Calculated properties

With OFR2, we obtain for TiCr₅ (#12) an enthalpy of formation of 0.05 eV atom⁻¹.
Calculations on AgAuCuVTe₄ (#16) with DFT-PBEsol yield an enthalpy of formation of -0.15 eV atom⁻¹.
With DFT (LDA), we obtain for tricalcium tungstate (Ca₃WO₆) (#12) (remark: doubtful: it includes the strain energy of another functional's geometry) an enthalpy of formation of -3.15 eV atom⁻¹. Experimentally, Ca3WO6 (P21/c) has a formation enthalpy of -2930 kJ/mol, or -3.04 eV/atom (298 K, thermochemical tables).
With r²SCAN+D3(BJ)-ATM, we obtain for K₂LaYTe₄ (#10) an enthalpy of formation of -1.72 eV atom⁻¹.
With r²SCAN+D3(BJ), we obtain for TiPtSTe3 (Pm) an enthalpy of formation of -0.72 eV atom⁻¹.
Calculations on Hf2TiSiC4 (P3m1) with rSCAN yield an enthalpy of formation of -0.31 eV atom⁻¹.
With MACE-MPA-0 (machine-learned potential), we obtain for Hg₂Mg₄SeTe₅ (#156) an enthalpy of formation of -0.68 eV atom⁻¹.
With PET-OMat-S (machine-learned potential), we obtain for Ti₂IrSi₂ (#127) an enthalpy of formation of -0.91 eV atom⁻¹.
Calculations on YTiNi₄Ga₂ (#187) with SevenNet-l3i5 (machine-learned potential) yield an enthalpy of formation of -0.55 eV atom⁻¹.
Calculations on HfTaCN (#51) with OFR2 yield an enthalpy of formation of -1.15 eV atom⁻¹.
With optB86b-vdW, we obtain for W₂GaC (#160) an enthalpy of formation of 0.06 eV atom⁻¹.
Calculations on InGa₂B₂Bi₅ (#160) with optB88-vdW (remark: doubtful: it includes the strain energy of another functional's geometry) yield an enthalpy of formation of 0.48 eV atom⁻¹.
Calculations on Rb₄AuBr₂Cl (#10) with DFT-r2SCAN yield an enthalpy of formation of -1.66 eV atom⁻¹.
With DFT-PBEsol, we obtain for NbPd (#51) an enthalpy of formation of -0.30 eV atom⁻¹.
Calculations on YCu₅Te (#123) with DFT-r2SCAN yield an enthalpy of formation of 0.14 eV atom⁻¹.
Calculations on MgZn₃S₂Se₂ (#160) with DFT-PBEsol yield an enthalpy of formation of -0.85 eV atom⁻¹.
Calculations on Mg₃In₂O₆ (#160) with WC (remark: doubtful: it includes the strain energy of another functional's geometry) yield an enthalpy of formation of -2.15 eV atom⁻¹.
With DFT (LDA), we obtain for TaRh₃Zn₂ (#123) (remark: doubtful: it includes the strain energy of another functional's geometry) an enthalpy of formation of -0.48 eV atom⁻¹.
With PET-OMat-S+D3(BJ) (machine-learned potential), we obtain for MgCd5Se4Te2 (P31m) an enthalpy of formation of -0.58 eV atom⁻¹.
With DFT-r2SCAN, we obtain for Ti₃C (#167) an enthalpy of formation of -0.53 eV atom⁻¹.
Calculations on Fr₆Te₂SeS (#143) with TM yield an enthalpy of formation of -1.01 eV atom⁻¹.
With MS-B86bl, we obtain for CuTiP₂ (#129) an enthalpy of formation of -0.59 eV atom⁻¹.
With DFT-PBEsol, we obtain for BaSr₂In₄O₉ (#155) an enthalpy of formation of -2.06 eV atom⁻¹.
With MACE-MPA-0 (machine-learned potential), we obtain for Mn4AlIn3 (I4/mmm) an enthalpy of formation of 0.11 eV atom⁻¹.
With DFT-HSE06, we obtain for Ru₃Rh (#194) (remark: doubtful: it includes the strain energy of another functional's geometry) an enthalpy of formation of 0.01 eV atom⁻¹.
Calculations on YTaN2 (R-3m) with r²SCAN+SOC yield an enthalpy of formation of -1.55 eV atom⁻¹.
With AM05, we obtain for Sn₃Si₁₁ (#160) (remark: doubtful: it includes the strain energy of another functional's geometry) an enthalpy of formation of 0.13 eV atom⁻¹.
With PET-OMAD-S (machine-learned potential), we obtain for MgHg₄SeTe₄ (#160) an enthalpy of formation of -0.29 eV atom⁻¹.
Calculations on LaInSeS (#6) with MACE-MPA-0 (machine-learned potential) yield an enthalpy of formation of -1.33 eV atom⁻¹.
With MACE-MPA-0 (machine-learned potential), we obtain for ScZr3C (Pm-3m) an enthalpy of formation of -0.27 eV atom⁻¹.
Calculations on YNiP (#194) with DFT-r2SCAN yield an enthalpy of formation of -1.34 eV atom⁻¹.
With DFT-HSE06, we obtain for CaPd2GeSi (I4mm) (remark: doubtful: it includes the strain energy of another functional's geometry) an enthalpy of formation of -0.83 eV atom⁻¹.